Calculated properties

Calculations on pyrargyrite silver orthothioantimonite (space group R3c, rhombohedral) with PBEsol yield a V/N of 21.3 Å³ per atom. Experimentally, it has a volume of 21.91 Å³/atom (diffraction).